r2SCAN+rVV10 run on MnSI (space group Pmmn) finished: V/N = 26 Å3/atom
r²SCAN run on defect chalcopyrite CdAl2Te4 (space group I-4), (102) surface plane finished: surface energy per unit area = 0.4 J/m²
r²SCAN run on Ag1 In1 O8 W2 (space group P2/c) finished: V/N = 13 Å3/atom; vs measured: volume 12.95 Å³/atom (diffraction)
r²SCAN run on Ni3 Pt4 Ta1 (space group I4/mmm) finished: calculated band gap = 0.0 eV
r2SCAN+rVV10 run on K2Th2Se5 (space group Cmce) finished: calculated band gap = 1.1 eV
r²SCAN run on perovskite CaZrS3 (space group Pnma) finished: E_f = -2.0 eV atom⁻¹
r²SCAN run on Fe3 Ga1 Ni6 (space group P2_1/m), (10-2) surface plane finished: WF = 4.6 eV
r²SCAN run on Al5 Mn6 Ti1 (space group Immm) finished: average vacancy-set energy = 0.92 eV
RPBE run on Ag1 Se4 Sn3 (space group Cmmm), (201) surface plane finished: WF = 4.5 eV
RPBE run on Al3 Fe7 (space group R-3m), (0001) surface plane, slab: large finished: RPBE-calculated oxygen adsorption energy ΔE_O* = -0.855 eV
r²SCAN run on Sr3RhSn3 (space group C2/m) finished: E_f = -0.7 eV atom⁻¹
r²SCAN run on Cd1 O4 Zn3 (space group P3m1) finished: energy separation to the next conduction band at the CBM = 2.63 eV, smallest energy separation to the next band among states near the valence band maximum = 0.00 eV, smallest principal effective mass of holes = 1.81 m_0, m_h* along the heaviest direction = 14.76 m_0, absolute VBM offset between spin channels = 0.00 eV, vertical energy spacing from the valence band edge to the next band below = 0.00 eV
r²SCAN run on Ba3 Nb4 O13 (space group C2/c) finished: bulk elastic modulus = 42 GPa
r²SCAN run on C36 F1 Hf6 Nb30 (space group P-4m2), without spin polarization finished: V/N = 11 Å3/atom
r2SCAN+rVV10 run on Ba2 P2 S5 (space group Pca2_1) finished: V/N = 26 Å3/atom
r²SCAN run on Ni2 Pt3 (space group P-1) finished: elongation ratio of the Wulff shape = 1.02, Wulff shape flatness = 1.01, weighted surface energy of the Wulff shape = 1.81 J/m², formation energy at a particle size of 5 nm = 0.117 eV atom⁻¹, ECS sphericity = 0.91
r2SCAN+rVV10 run on Cr1 Pb4 Sn11 Te16 (space group I4/mmm) finished: bulk elastic modulus = 39 GPa
PBEsol run on Si2 V3 (space group P4/mbm), (221) surface plane finished: WF = 4.6 eV
r²SCAN run on MgHfCo4 (space group F-43m), (331) surface finished: surface energy per unit area = 2.3 J/m²
r2SCAN+rVV10 run on Cs4 Te4 Zr1 (space group C2/c) finished: V/N = 50 Å3/atom
r²SCAN run on Ba1 O7 P2 Pd1 (space group Pnma) finished: net spin moment = 0.0 μ_B/atom
r²SCAN run on MnP-type NiSi, Ni self-interstitial finished: binding energy of a single interstitial Ni atom = -0.63 eV, volume change on inserting one Ni atom = 13.3 Å³, difference in total cell magnetic moment (with minus without one interstitial Ni atom) = 0.00 μB
r2SCAN+rVV10 run on Cs2AsCl5 (space group I4mm) finished: bulk elastic modulus = 13 GPa
HSE06 run on Cd2UO5 (space group C2/c) finished: calculated smallest valence-to-conduction band separation at the same k-point = 3.91 eV, calculated band-gap energy (incl. SOC) = 3.62 eV